Calculated properties

Crystal & Space group & Case & Theory & Remark & Result & observed \\
\hline
ScAlYLaO$_6$ & R3 & - & MACE-MPA-0 (machine-learned potential) & - & VRH shear modulus G 60.77 GPa; Hill-averaged Young's modulus 156.3 GPa; elastic constant C$_{11}$ 246.2 GPa; elastic constant C$_{12}$ 103.2 GPa; elastic constant C$_{13}$ 53.39 GPa; elastic constant C$_{33}$ 199.1 GPa & - \\
MoWS$_2$Se$_2$ & Pm & - & hybrid DFT (HSE06) & - & calculated lowest direct bandgap 1.985 eV & MoWS2Se2 (alloy, P63/mmc): optical gap 1.74 eV (nanostructure, UV-Vis absorbance) \\
SnRuBa$_2$O$_6$ & P4/mmm & (001) biaxial strain, ε = -1% & DFT (PBEsol) & - & lattice parameter a 3.972 Å; cell length c 8.287 Å; calculated density 7.500 g/cm³; mean NN distance 2.160 Å; minimum first-shell distance around Sn 1.986 Å; longest Sn bond length in the first coordination shell 2.110 Å & - \\
MoSeTe & P6$_3$mc & - & PBE+D3(BJ) & without LO-TO splitting & top zone-centre optical mode 321 cm-1 & - \\
SiGe & R$\bar{3}$m & - & GFN1-xTB (tight binding) & - & bulk elastic modulus 77 GPa & - \\
HgKCl$_3$ & Pm$\bar{3}$m & - & SevenNet-l3i5 (machine-learned potential) & - & longitudinal sound velocity v$_l$ (polycrystalline) 3.249 km/s; polycrystalline transverse sound velocity 1.568 km/s; elastic-constant Debye temperature T$_D$ 168.0 K & - \\
WC-type molybdenum phosphide & - & -2.4% strain along [0001], no Poisson relaxation & LDA (VWN) & - & N(E) within ~0.2 eV of E$_F$ 0.388 states/eV per atom; average v$_F$ 6.279 10⁵ m/s & - \\
Ag$_8$SeS$_3$ & Pm$\bar{3}$m & - & AM05 & - & calculated energy band gap 0.0 eV & - \\
hcp iridium & - & - & DFT (PBE) & without LO-TO splitting & top zone-centre optical mode 198 cm-1 & - \\
PdPt$_2$Ni$_9$ & P4/mmm & - & EAM (force field) & - & atomic volume 12 Å³ per atom & - \\
BiSbCr$_2$O$_6$ & R3 & - & hybrid DFT (HSE06) & - & magnetic moment 0.6 μB per atom & - \\
Ruddlesden-Popper MnSr$_2$O$_4$ & - & - & r²SCAN+rVV10 & - & largest on-site spin moment 2.759 μB & ordered moment 2.42 μB (K2NiF4 type, for Mn, along c, neutron diffraction) \\
GeTiO$_4$ & P312 & at the lattice parameters of GeSiO$_4$ & DFT (PBEsol) & - & harmonic average of the effective mass of holes over crystal directions 2.478 mₑ & - \\
ZrTiO4 & P-4m2 & - & GW (G0W0@PBE) & - & calculated energy band gap 3.9 eV & ZrTiO4 (alloy, Pbcn): band gap 3.65 eV (diffuse reflectance at room temperature) \\
Pt$_2$Mn$_5$Re & P4/mmm & (001) biaxial strain, ε = -1.5% & DFT (PBE) & - & atomic volume 13 Å³ per atom & - \\
Zn$_2$SrSb$_2$ & P$\bar{3}$m1 & +3% strain along [11$\bar{2}$0], no Poisson relaxation & DFT (PBEsol) & doubtful & N(E) within ~0.2 eV of E$_F$ 0.056 states/eV per atom & - \\
InV$_4$C$_3$ & P6$_3$/mmc & (0001) biaxial strain, ε = +3% & PW91 & - & calculated energy band gap 0.0 eV & - \\
B4 magnesium oxide & - & (10$\bar{1}$0) biaxial strain, ε = -2% & r²SCAN+D3(BJ) & - & calculated energy band gap 4.3 eV & unstrained MgO (Fm-3m): band gap 7.7 eV (approximate) \\
beta-silicon nitride & - & -2% strain applied along the [1$\bar{1}$00] axis & GFN1-xTB (tight binding) & - & effective mass of electrons 1.30 mₑ & Si3N4 (amorphous): electron mass 0.5 m_e (film, approximate value) \\
TiHf$_2$Ba$_3$O$_9$ & P$\bar{3}$m1 & - & MACE-MPA-0 (machine-learned potential) & - & atomic volume 14 Å³ per atom & - \\
HfSSe & P$\bar{3}$m1 & P$\bar{3}$m1 atomic arrangement with 38% mixed pairs & PBE+D3(BJ) & - & calculated density 7.004 g/cm³; mean NN distance 2.579 Å; lattice parameter a 3.659 Å; cell length c 23.68 Å & - \\
Ge$_2$SSe & Pmn2$_1$ & (010) biaxial strain, ε = +2.4% & TASK & doubtful & harmonic average of the effective mass of holes over crystal directions 1.112 mₑ & - \\
CdHf$_2$ & I4/mmm & - & rVV10 & - & atomic volume 22 Å³ per atom & - \\
HgCs$_2$GeCl$_6$ & Amm2 & +1.5% strain along [001], no Poisson relaxation & DFT (PBEsol) & - & calculated energy band gap 0.0 eV & - \\